Simulation summary

- Cs6Ag2O (P63mc): r²SCAN volume 49.9 Å³ per atom
- C14H24Cl12MnN8Nb6 (Fm-3m): r2SCAN+rVV10 volume 13.9 Å³ per atom
- Au2Sb3 (R-3m): r²SCAN volume 24.1 Å³ per atom
- LaNi3PdGa (P2/m): r²SCAN volume 15.5 Å³ per atom
- Ta3Nb4Mo (P4/mmm): r²SCAN volume 17.7 Å³ per atom
- CrPd14In (P4/mmm): r²SCAN volume 15.1 Å³ per atom
- Tl3V2Cl9 (Cm): r2SCAN+U+rVV10 volume 25.3 Å³ per atom
- C7H16ClNO4 (P21): r2SCAN+rVV10 volume 8.0 Å³ per atom
- LaPdAs2 (P4/nmm): r²SCAN volume 21.9 Å³ per atom
- MoRhPd2 (R3m): r²SCAN volume 14.7 Å³ per atom
- Ca2AgSb (Fm-3m): r2SCAN+rVV10 volume 26.1 Å³ per atom
- Y3Ni2Rh4 (P-1): r²SCAN volume 16.7 Å³ per atom
- Sr2Ag4SnBi3 (P-4m2): r2SCAN+rVV10 volume 27.1 Å³ per atom
- Sr2Eu(AsO4)2 (R-3m): r²SCAN volume 13.9 Å³ per atom
- TlPbI2Br (Cmcm): r2SCAN+rVV10 volume 38.4 Å³ per atom
- Ba2CuAu4Ga3 (P-4m2): r²SCAN volume 22.5 Å³ per atom
- Cs3AgS2 (R-3c): r2SCAN+rVV10 volume 39.6 Å³ per atom
- YMo2 (Fd-3m): r²SCAN volume 19.8 Å³ per atom
- CaAu2SnGe (P4/nmm): r²SCAN volume 22.2 Å³ per atom
- MnPd4Al3 (R-3m): r²SCAN volume 14.4 Å³ per atom
- ZnCo4S8 (F-43m): r²SCAN volume 16.4 Å³ per atom
- H5BNCl (Cmc21): r2SCAN+rVV10 volume 9.7 Å³ per atom [lab value: volume 10.29 Å³/atom (150 K, diffraction)]
- Cr2Fe21B6 (Fm-3m): r²SCAN volume 10.5 Å³ per atom
- Ba5Ga2Si2 (Ima2): r²SCAN volume 36.6 Å³ per atom
- HfVGa (P4/nmm): r²SCAN volume 16.9 Å³ per atom
- TlRuBrCl6 (P1): r2SCAN+rVV10 volume 29.1 Å³ per atom
- C2H8N2O7V2Zn2 (P21): r2SCAN+U+rVV10 volume 9.8 Å³ per atom [lab value: volume 10.08 Å³/atom (296 K, diffraction)]
- W3B2 (P4/mbm): r²SCAN volume 11.5 Å³ per atom
- Mg2Sb (I4/mmm): r²SCAN volume 23.4 Å³ per atom
- SrCa2SiO (P4/mmm): r²SCAN volume 22.4 Å³ per atom
- SrMnTi(PO4)3 (Cc): r2SCAN+U volume 13.1 Å³ per atom
- Au3Zn8 (C2/m): r²SCAN volume 14.8 Å³ per atom